| formula | space group | case | method | average volume per atom [Å³/atom] | experimental value |
|---|---|---|---|---|---|
| AlB2-type YB2 | P6/mmm | - | PET-OMAD-S (machine-learned potential) | 11.8 | volume 12.12 Å³/atom (diffraction) |
| RbGaCuAs2 | P-4m2 | - | PET-OMAD-S (machine-learned potential) | 25.8 | - |
| TiNiAl2 | Fm-3m | under 4.5 GPa | CHGNet 0.3.0 (machine-learned potential) | 13.5 | - |
| ScAlO3 (scandium aluminate) | R3m | - | TPSS | 10.1 | ScAlO3 (Pnma): volume 9.30 Å³/atom (diffraction) |